First-principles data

* Zn₃GaAlN₄ in Cc: PET-OMAD-S+D3(BJ) (machine-learned potential) G_H 27.73 GPa, VRH Young's modulus 76.24 GPa, ν_VRH 0.374, polycrystalline P-wave velocity 5.452 km s⁻¹, isotropic aggregate V_S 2.442 km s⁻¹, elastic-constant Debye temperature T_D 341.6 K
* Ca₂N (calcium subnitride) in R-3m, (11-20) face, 9.0 Å thick film: PBE+D3(BJ) DOS within ~0.2 eV of E_F 0.343 states/eV per atom
* 4H-germanium: RPBE mean atomic volume 25 A^3/atom [observed: Ge (Fd-3m): volume = 22.64 Å³/atom (298 K, diffraction)]
* SnS₂ (stannic sulfide), Br incorporated on the S sublattice in a sheet, site fraction 1/24: PBE+D3(BJ) vacuum work function 5.4 eV
* MgCdTe₂ in R3m, (11-20) face, 4.6 Å thick film: HSE06@PBE calculated minimum direct band gap 3.048 eV
* Al₆GaBP₈ in F-43m: SevenNet-l3i5 (machine-learned potential) mean atomic volume 19 A^3/atom
* LiCoAs in P4/nmm, (001) face, 12.3 Å thick film: PBE E_surf 0.4 J/m^2
* In₂Al₃Ga₃As₈ in C2: AM05 (remark: doubtful: it includes the strain energy of another functional's geometry) mixing enthalpy with respect to Amm2 InGa₃As₄ and Amm2 InAl₃As₄ 2.573 meV/atom
* rhombohedral chromic bromide, sheet, 1-layer slab: HSE06 ionization energy 7.5 eV
* CaPt₃O₄ in Pm-3n: PBE+rVV10L calculated energy gap 0.0 eV
* Se (elemental selenium) in P3₁21, neutral Se self-interstitial, 27-atom host supercell: PBE+D3(BJ) largest atomic shift in the host crystal 1.143 Å
* Si6SnC5 in P31m: PBEsol mean atomic volume 13 A^3/atom